Calculated properties

| compound | symmetry | system | method | remark | mean atomic volume [Å³ per atom] | experiment |
|---|---|---|---|---|---|---|
| InZnPtBa | R3m | -0.75% uniaxial strain along [0001] | r²SCAN+SOC | - | 26 | - |
| wurtzite GaAs | P63mc | - | DFT (r2SCAN) | - | 23 | GaAs (F-43m): volume 22.59 Å³/atom (diffraction) |
| Zn2SnCs2Te4 | C2/m | - | DFT (PBEsol) | - | 35 | - |
| YNb2Ru3 | P4/mmm | - | DFT (PBEsol) | - | 17 | - |
| CrVO4-type gallium phosphate | - | - | DFT (PBEsol) | - | 10 | GaPO4 (P3121): volume 12.74 Å³/atom (293 K, diffraction) |
| Ga12Ru3Fe | Amm2 | +2.4% biaxial strain in the (001) plane | DFT (PBEsol) | - | 17 | - |
| Hg3Zn2Te5 | I-4m2 | - | DFT-LDA | - | 31 | - |
| PdPtZrY | F-43m | - | hybrid DFT (HSE06) | - | 20 | - |
| zinc metavanadate (ZnV2O6) | Amm2 | at 8 GPa | DFT (r2SCAN) | - | 13 | ZnV2O6 (C2) at ambient pressure: volume 11.07 Å³/atom (diffraction) |
| VTi2Ge2Si4 | C222 | - | rVV10 | - | 15 | - |
| BaCdO2 | P3121 | - | DFT (PBEsol) | - | 19 | BaCdO2 (Pnma): volume 16.86 Å³/atom (diffraction) |
| GaVTa | Imma | -1% biaxial strain in the (100) plane | HSE12s | - | 15 | - |
| TaTiW2 | Fm-3m | - | HISS | - | 16 | - |
| InGa3As2Sb2 | Amm2 | at 4 GPa | DFT (PBEsol) | - | 25 | - |
| Y3PSe2 | P-3m1 | - | PET-OMat-S (machine-learned potential) | - | 24 | - |
| Ag2CuAl | P4/mmm | - | r²SCAN+SOC | - | 15 | - |
| Sc6AlFeO2 | Fm-3m | - | DFT (r2SCAN) | - | 17 | - |
| In2RhPt | P4/mmm | - | DFT (PBEsol) | - | 17 | - |
| Ga4Al4TeSe7 | P3m1 | - | HSE06+D3(BJ) | - | 24 | - |
| Zn3HgCdSe5 | Imm2 | - | DFT-LDA | - | 24 | - |
| Pd5FeV2 | I4/mmm | - | DFT (r2SCAN) | doubtful | 14 | - |
| Pb2Cd3S3Te2 | R3m | - | PET-OMat-S (machine-learned potential) | - | 34 | - |
| Al3ScInN5 | R3m | - | hybrid DFT (HSE06) | - | 12 | - |
| wurtzite gallium phosphide | P6_3mc | +1% biaxial strain in the (11-20) plane | PET-OMAD-S (machine-learned potential) | - | 20 | unstrained GaP (F-43m): volume 20.24 Å³/atom (diffraction) |
| Zn4MgSe3Te2 | R3m | -1% biaxial strain in the (0001) plane | r²SCAN+rVV10 | - | 25 | - |
| Na2SrI4 | C2/m | - | DFT-LDA | - | 37 | - |
| GaNiPtHf | F-43m | - | hybrid DFT (HSE06) | - | 15 | - |
| zirconium trisulfide (ZrS3) | P2_1/m | +1.5% uniaxial strain along [010] | PET-OMat-S+D3(BJ) (machine-learned potential) | - | 20 | - |
| ZnCuAgGeTe4 | I-4 | -0.75% biaxial strain in the (001) plane | MACE-MPA-0 (machine-learned potential) | - | 30 | - |
| Cs4H4TeSSe2 | Cm | - | HSE12s | - | 36 | - |
| BaSrBiInS5 | Cmc21 | - | DFT (PBEsol) | - | 25 | - |
| MoTa4 | R-3m | +0.75% uniaxial strain along [11-20] | OFR2 | - | 17 | - |